Computed values

[r2SCAN+D3(BJ)] Nb1 S1 Se1 (space group P3m1), superlattice with a 4 + 4 repeat: volume = 20.7 Å3/atom
[DFT-PBEsol] Ca1 Cu1 Sc1 Se3 (space group P2₁/m): volume = 21.3 Å3/atom
[r2SCAN+D3(BJ)] ordered Ba₀.₅Sr₀.₅At₂ (space group P3̄m1), superlattice with a 1 + 1 repeat: volume = 51.8 Å3/atom
[rMS-RPBEl] strontium carbide (SrC₂) (space group C2/m): volume = 20.3 Å3/atom [experimental value: SrC2 (I4/mmm): volume = 19.09 Å³/atom (diffraction)]
[r2SCAN+rVV10] MnSeS (space group P3m1), 1 + 1 superlattice: volume = 19.5 Å3/atom
[rev-vdW-DF2] tungsten diselenide (WSe₂) (space group R3̄m): volume = 20.1 Å3/atom [experimental value: WSe2 (P63/mmc): volume = 20.15 Å³/atom (diffraction)]
[DFT-r2SCAN] Fe1 Hf1 Ni1 V1 (space group P4mm): volume = 13.5 Å3/atom
[SG4] Hf1 Si1 Ta1 (space group Pnma): volume = 17.2 Å3/atom